tetragonal KLiTe (space group P4/nmm)
functional: r2SCAN+rVV10
density: 3.27 g cm⁻³
signed distance to the hull of all other phases (positive above): -69 meV per atom
E$_{coh}$: 2.94 eV atom⁻¹

NaTaO3 (space group Im-3)
functional: DFT-r2SCAN
density: 7.09 g cm⁻³
signed distance to the hull of all other phases (positive above): -54 meV per atom
E$_{coh}$: 6.41 eV atom⁻¹
experiment: NaTaO3 (perovskite type, Pnma): density 7.119 g/cm³ (X-ray cell volume)

rhombohedral Cu$_{5}$Ni$_{2}$Sc$_{3}$Zn$_{4}$ (space group R-3m)
functional: DFT-r2SCAN
K$_{0}$: 117 GPa

matlockite-type bismuthyl chloride
functional: DFT-r2SCAN
V/N: 19.2 Å³/atom
experiment: volume 18.59 Å³/atom (diffraction)

orthorhombic chromium(III) arsenite (CrAsO$_{3}$) (space group Pnma)
functional: r2SCAN+U
largest local moment: 2.50 Bohr magnetons
saturation magnetic polarisation J$_{s}$: 0.00 T
min(E$_{non}$-FM) − E$_{FM}$: -2 meV per magnetic atom

orthorhombic CaLiSb (space group Pnma)
functional: diffusion Monte Carlo on cohesion (with LDA's fixed nodes, against r2SCAN)
DMC correction to the cohesive energy: -0.07 eV atom⁻¹

rhombohedral Ba$_{3}$O$_{9}$Tm$_{4}$ (space group R3)
functional: DFT-r2SCAN
density: 7.85 g cm⁻³
signed distance to the hull of all other phases (positive above): -7 meV per atom

tetragonal Ni$_{2}$Th (space group I4$_{1}$/amd)
functional: DFT-r2SCAN
magnetic moment per atom: 0.00 μB/atom

rhombohedral Br$_{7}$Rb (space group R-3m)
functional: DD-r2SCANH with spin-orbit coupling
excess of the smallest direct bandgap over the fundamental bandgap at the DD-r2SCANH level: 0.00 eV

La3BiO6 (space group Pm)
functional: DFT-r2SCAN
V/N: 16.3 Å³/atom

rhombohedral Ag$_{3}$As$_{2}$Rb$_{3}$ (space group R-3m)
functional: DFT-r2SCAN
magnetic moment per atom: 0.00 μB/atom

FeAl3O6 (space group Pna21)
functional: r2SCAN+U
rigidity modulus: 102.6 GPa
Young's modulus: 265 GPa

YCu2O4 (space group C2/c)
functional: DFT-PBE
magnetic moment per atom: 0.00 μB/atom

hexagonal P$_{4}$Ru$_{6}$Zr (space group P-6m2)
functional: DFT-r2SCAN
density: 9.08 g cm⁻³
signed distance to the hull of all other phases (positive above): 12 meV per atom
E$_{coh}$: 5.96 eV atom⁻¹
DOS at the Fermi level: 0.36 per eV per atom

monoclinic FeO$_{8}$ScTa$_{2}$ (space group P2/m)
functional: r2SCAN+U
density: 7.10 g cm⁻³
signed distance to the hull of all other phases (positive above): 45 meV per atom

orthorhombic AlLiO$_{6}$Si$_{2}$ (space group Ibam)
functional: DFT-r2SCAN
V/N: 12.7 Å³/atom
experiment: AlLiO6Si2 (C2/c): volume 9.76 Å³/atom (298 K, diffraction)